Calculated properties

When LuAuSn (space group P63mc) (at 4.5 GPa) is calculated with WC, the DOS at the Fermi level is 0.146 states/eV per atom.
We ran r2SCAN meta-GGA on B4P2AsSb (space group Cm) and found that its lowest Γ-point phonon frequency excluding acoustic modes (imaginary reported as negative) is 141.6 cm^-1.
When ZnTe (space group F-43m) is calculated with PET-OMAD-S (machine-learned potential), the bulk elastic modulus is 49 GPa. When it is measured, the bulk modulus is 50.6 GPa (zinc blende (ZnTe-I), powder, high-pressure XRD).
When ordered Mg0.4Zn0.6O (space group #44) ((010) in-plane biaxial strain of +1%, no out-of-plane cell relaxation) is calculated with GGA-PBEsol, the calculated smallest valence-to-conduction band gap at the same k-point is 1.324 eV. Experiment gives Mg0.4Zn0.6O (alloy, wurtzite, P63mc) an optical gap of 4.35 eV (film, 298 K, approximate, excitonic absorption edge, barrier layers, optical transmittance).